Mg2ScBiO6 (space group R3) was studied in HSEsol, where its volume equals 11.2 Å³ per atom.
Within DFT (PBEsol), W4V3 (space group R-3m) (remark: without LO-TO splitting) is found to have a highest zone-center phonon frequency of 288 cm⁻¹.
Within rev-vdW-DF2, Y6SiC2I6 (space group C2/m) is found to have a volume of 28.4 Å³ per atom.
ZrSi3O8 (space group Cmmm) was studied in DFT (PBEsol), where its calculated band gap equals 2.85 eV.
indium oxide (In2O3) (space group C2/m) (biaxially strained by -3% in the (001) plane) was studied in GW (G₀W₀@r2SCAN), where its calculated smallest direct gap equals 1.994 eV. Measurements on In2O3 (Ia-3) find an optical gap of 3.75 eV (direct, undoped).
Within r2SCAN+D3(BJ), La2Sc4P2S (space group Cm) is found to have a density of states within about 0.2 eV of the Fermi level of 0.839 states/eV per atom.
Mn2Ir2Co2GaSi (space group P-4m2) was studied in HSE06 hybrid DFT, where its calculated band gap equals 0.00 eV.
hafnium oxysulfide (HfOS) (space group P2_13) was studied in DFT (PBEsol) (remark: without LO-TO splitting), where its highest zone-center phonon frequency equals 596 cm⁻¹.
SnS3 (space group P2_1/m) (under 1.5 GPa) was studied in rev-vdW-DF2, where its onset of strong absorption (10 per μm) equals 0.863 eV, its reflectance at 589 nm equals 47.15 %, its refractive index at 589 nm equals 2.972, its extinction coefficient at 589 nm equals 2.591, its refractive index at 193 nm equals 1.498 and its extinction coefficient at 193 nm equals 1.819.
Mn3MoO6 (space group R-3) was studied in DFT (PBEsol) (remark: doubtful: two programs disagree under PBEsol), where its reflectance at 589 nm equals 29.79 %, its refractive index at 589 nm equals 2.029, its extinction coefficient at 589 nm equals 1.544 and its extinction coefficient at 193 nm equals 1.119.
Within PBEsol+DMFT, Ni2Te3 (space group R-3m) (under 4.5 GPa) is found to have a largest lasting moment of a d shell in the paramagnet of 0.030 μB and a largest instantaneous moment of a d shell of 0.892 μB.
Within HSE06 hybrid DFT, HgZn4SeTe4 (space group Cm) is found to have a shortest distance from Se to its first shell of neighbours of 2.491 Å and a longest distance from Se to its first shell of neighbours of 2.554 Å.
PbSi3 (space group Pmmn) was studied in r2SCAN meta-GGA, where its volume equals 24.3 Å³ per atom.
MgRhCo2C (space group P4/mmm) was studied in SevenNet-0 (machine-learned potential), where its elastic constant C44 equals 36.42 GPa, its Poisson's ratio (Hill average) equals 0.340, its longitudinal speed of sound in a polycrystal equals 5.833 km/s, its transverse speed of sound in a polycrystal equals 2.875 km/s and its elastic Debye temperature equals 422.4 K.
Within DFT (PBEsol), rubidium tetrathioarsenate (Rb3AsS4) (space group I-43m) is found to have a static dielectric constant of 8.3.
Rb3ReO4 (space group Imm2) (on the lattice of Cs3ReO4) was studied in DFT (PBEsol), where its hole mass (harmonic mean over directions) equals 3.110 m_e.
Mg3YLu2Co2Au (space group Amm2) was studied in DFT (PBEsol), where its density of states within about 0.2 eV of the Fermi level equals 0.766 states/eV per atom.
ordered AlSe0.5S0.5 (space group R3m) was studied in rev-vdW-DF2, where its formation energy equals -0.86 eV per atom.
epsilon-tellurium tetraiodide (uniaxial strain ε = +2.25% along [001]) was studied in PET-MAD-S 1.6+D3(BJ) (machine-learned potential), where its volume equals 42.5 Å³ per atom.
CH3SiNO (space group Pnma) (under 4 GPa) was studied in HSE06+D3(BJ), where its calculated smallest direct gap equals 6.809 eV.
Within DFT (PBEsol), TaNbV2O6 (space group R3) ((0001)-layered antiferromagnetic order) is found to have a volume of 10.6 Å³ per atom.
Within PET-OMat-S (machine-learned potential), Re5Fe (space group Cmmm) is found to have a volume of 14.4 Å³ per atom.
V4GaS8 (space group F-43m) (biaxially strained by +1.5% in the (001) plane) was studied in DFT (PBEsol), where its calculated band gap equals 0.00 eV. Measurements on unstrained V4GaS8 (cubic lacunar spinel, F-43m) find a band gap of 0.26 eV (single crystal, 300 K, infrared reflectivity).
Within vdW-DF3-opt2, strontium chloride (SrCl2) (space group P6_3/mmc) is found to have a formation energy of -2.61 eV per atom. In the lab, SrCl2 (Fm-3m) shows a formation enthalpy of -829 kJ/mol (298 K).